Sc2Ge2Te5 [P-3m1], at 4 GPa | rev-vdW-DF2 | relative volume change: -8.079 %
magnesium silicon nitride [P3m1] | DFT-LDA | bulk elastic modulus: 161 GPa [observed: MgSiN2 (Pna21): bulk modulus 184 GPa (powder)]
Nb3Mo3Al2 [R32], -2% biaxial strain in the (0001) plane | DFT (PBE) | mean atomic volume: 16.2 Å³/atom
Si3P4 [I-43d] | DFT (PBE) | mass density: 2.620 g cm⁻³ | mean NN distance: 2.277 angstrom | cell length a: 8.080 angstrom | average distance from the P site to its 3 nearest neighbors: 2.277 angstrom
bismuth chromite [R32], -3% uniaxial strain along [0001], other dimensions held | PBE+U | maximum atom-resolved spin moment: 2.933 μ_B [observed: unstrained BiCrO3 (monoclinic distorted perovskite, C2/c): ordered moment 2.55 μB (powder, for Cr, neutron diffraction)]
ordered Sc0.6Al0.4N [R-3m], +0.8% biaxial strain in the (0001) plane | mBJ | calculated electronic band gap: 1.45 eV
yttrium metaborate [Ibam] | HSE06@PBE | calculated minimum direct energy gap: 7.299 eV
Sr2RuSnO6 [I4/m], +0.75% uniaxial strain along [110] | MACE-MPA-0 (machine-learned potential) (remark: not the ground state) | energy relative to the unstrained structure: 0.387 meV/atom | σ (uniaxial, tension positive): 1.238 GPa